Simulation summary

Q: What does SevenNet-0+D3(BJ) (machine-learned potential) give for alpha-quartz SiO₂ (space group P3₂21, #154) (+2.4% [0001] uniaxial strain)?
A: The E_strain is 2.097 meV/atom and the σ (uniaxial, tension positive) is 2.226 GPa.

Q: What does GFN1-xTB (tight binding) give for InGaP₂ (space group P3m1, #156) ((0001) biaxial strain, ε = +1.5%) (remark: without LO-TO splitting)?
A: The highest phonon wavenumber at q = 0 (without LO–TO splitting) is 362 cm^-1.
As measured, unstrained InGaP2 (alloy, F-43m) has a highest zone-centre phonon of 372 cm⁻¹ (infrared transmission).

Q: What does PET-OMat-S (machine-learned potential) give for Ti₅Nb₂N₇ (space group C2/m, #12) ((010) biaxial strain, ε = +1.5%)?
A: The V/N is 10.2 Å3/atom.

Q: What does DFT (PBE) give for Sr₂RuTiO₆ (space group P4/mmm, #123) ((001) biaxial strain, ε = -0.8%)?
A: The electronic density of states near the Fermi level (within about 0.2 eV) is 0.339 states/eV per atom, the spin polarisation near the Fermi level is 23.32 %, the E_strain is 1.967 meV/atom and the average in-plane stress (σxx + σyy)/2 (tensile > 0) is -3.050 GPa.

Task: estimate the DFT (PBE) result for PtPd3SiGe3 (space group Pm).
Answer: shortest Ge–neighbor distance in the first coordination shell 2.524 Å and longest Ge–neighbour distance in the first coordination sphere 2.982 Å

Task: estimate the DFT (PBE) result for Nb₄VC₂N₃ (space group Cm, #8) (remark: doubtful: it includes the strain energy of another functional's geometry).
Answer: formation enthalpy -0.83 eV/atom

Q: What does DFT (PBE) give for Fe₃Co₂Ni (space group P4/mmm, #123)?
A: The V/N is 11.6 Å3/atom.

Task: estimate the rev-vdW-DF2 result for Mo2STe3 (space group P3m1) (remark: doubtful: the gap is so narrow that the bands may be inverted).
Answer: hole effective mass (harmonic mean over directions) 1.251 m₀

Task: estimate the MACE-MPA-0 (machine-learned potential) result for B2 CoFe (space group Pm-3m).
Answer: energy relative to the Amm2 phase -58.08 meV/atom

Q: What does PET-OMat-S (machine-learned potential) give for In₂AlN₃ (space group P3̄m1, #164)?
A: The V/N is 11.5 Å3/atom.

Q: What does DFT (PBE) give for MnCoAlSi (space group F4̄3m, #216) (+0.75% [111] uniaxial strain)?
A: The V/N is 11.2 Å3/atom.

Task: estimate the DFT (r2SCAN) result for YAl₂Si₂ (space group P3̄m1, #164) (+2.4% [11̄00] uniaxial strain).
Answer: electronic density of states near the Fermi level (within about 0.2 eV) 0.291 states/eV per atom, E_strain 3.708 meV/atom and σ (uniaxial, tension positive) 2.509 GPa

Task: estimate the PET-OMAD-S (machine-learned potential) result for Ga₄SbAs₃ (space group P4̄3m, #215) (+3% [110] uniaxial strain).
Answer: V/N 24.5 Å3/atom

Q: What does DFT (PBE) give for Li₂TaNbO₆ (space group Amm2, #38) (biaxially strained by +4.5% in the (100) plane, cell otherwise fixed) (remark: doubtful)?
A: The hole effective mass (harmonic mean over directions) is 4.088 m₀.

Task: estimate the DFT (PBE) result for GaVGe₂ (space group P6₃mc, #186).
Answer: electronic density of states near the Fermi level (within about 0.2 eV) 0.658 states/eV per atom

Task: estimate the DFT (PBEsol) result for an atomically thin sheet of CdPb₅O₆ (in-plane uniaxial ε = -0.5%, ⊥ shortest lattice translation).
Answer: in-plane transverse strain 0.366 %